{"compound": "Sr2Sc2FeO6", "space_group": "P1", "method": "PBE+U", "net magnetization [μB per atom]": 0.0}
{"compound": "orthorhombic OsTeSe", "space_group": "No. 31", "method": "r2SCAN", "elastic Debye temperature θD [K]": 350.8}
{"compound": "tetragonal GeSiO4", "space_group": "No. 82", "method": "revPBE", "volume [Å^3/atom]": 16}
{"compound": "rhombohedral LiYPCl", "space_group": "No. 160", "system": "+0.75% biaxial strain in the (0001) plane", "method": "PET-MAD-S 1.6+D3(BJ) (machine-learned potential)", "ΔE vs. the undeformed cell [meV per atom]": 0.837, "mean in-plane stress (negative in compression) [GPa]": 0.833}
{"compound": "orthorhombic lithium copper zirconium sulfide (LiCuZrS3)", "space_group": "No. 63", "method": "PBE", "volume [Å^3/atom]": 18}
{"compound": "orthorhombic magnesium zinc tin oxide (MgZnSnO4)", "space_group": "No. 74", "system": "+2.4% biaxial strain in the (001) plane", "method": "rigid-ion Morse (force field)", "ΔE vs. the undeformed cell [meV per atom]": 1.842, "mean in-plane stress (negative in compression) [GPa]": 0.092}
{"compound": "rhombohedral lanthanum scandium oxide (LaScO3)", "space_group": "No. 167", "system": "at 3 GPa", "experiment": "LaScO3 (Pnma) at ambient pressure: volume = 13.31 Å³/atom (diffraction)", "method": "SevenNet-0 (machine-learned potential)", "volume [Å^3/atom]": 13}
{"compound": "tetragonal Ni-Cu compound Ni3Cu4", "space_group": "No. 139", "system": "at 16 GPa", "method": "MACE-MPA-0 (machine-learned potential)", "volume [Å^3/atom]": 11}
{"compound": "orthorhombic HfSn2SiO8", "space_group": "No. 35", "system": "-2.25% uniaxial strain along [010]", "method": "HSE06@PBE", "calculated electronic band gap [eV]": 3.9}
{"compound": "FeCo3", "space_group": "Cmmm", "method": "PBEsol", "DOS within ~0.2 eV of EF [states/eV per atom]": 1.057, "average Fermi velocity [10⁵ m/s]": 2.795, "spin polarization near the Fermi level [%]": -56.59, "maximum atom-resolved spin moment [μB]": 2.428}
{"compound": "tetragonal PbTiO2Te", "space_group": "No. 107", "method": "PBEsol", "calculated electronic band gap [eV]": 0.0}
{"compound": "Ga2SbPAs2", "space_group": "I-4m2", "system": "on the lattice of Ga2AlPAs2", "method": "PBEsol", "average nearest-neighbor distance ⟨dNN⟩ [Å]": 2.370, "average Sb-site bond length (4 nearest neighbors) [Å]": 2.652}